Computed values

- hafnium titanium niobium nitride Hf₂TiNb₃N₆ (P3m1): SCAN (remark: doubtful: it includes the strain energy of another functional's geometry) formation energy per atom -1.55 eV atom⁻¹
- RuNiCuAl (P4mm), -2% uniaxial strain along [001]: RPBE V/N 12.8 Å³/atom
- ZrS2 (P63mc): PBE+D3(BJ) c33 41.82 GPa, c44 7.85 GPa
- ordered InP₀.₂₅As₀.₇₅ (Amm2): DFT (PBEsol) a 4.269 Å, cell length b 8.541 Å, length of lattice vector c 12.06 Å, mass per unit volume 5.401 g cm⁻³, average nearest-neighbor distance ⟨dNN⟩ 2.594 Å
- In2PAs (P-4m2), +1.5% uniaxial strain along [001]: GFN1-xTB (tight binding) (remark: without LO-TO splitting) highest optical phonon frequency at Γ 324 1/cm
- gallium nitride GaN: PET-OMat-S+D3(BJ) (machine-learned potential) V/N 11.5 Å³/atom; vs measured: volume 11.52 Å³/atom (diffraction)
- Al3 B5 P8 (Pmm2): optB88-vdW (remark: doubtful: it includes the strain energy of another functional's geometry) formation energy per atom 0.07 eV atom⁻¹
- face-centered cubic Er: PET-OMat-S (machine-learned potential) isotropic shear modulus μ (Hill approximation) 18.58 GPa, Hill-averaged Young's modulus 47.99 GPa, c11 51.68 GPa, c12 31.66 GPa, c44 28.09 GPa; vs measured: Er (P63/mmc): shear modulus 28.3 GPa (CRC handbook value); Er (hcp, P63/mmc): Young's modulus 74.8 GPa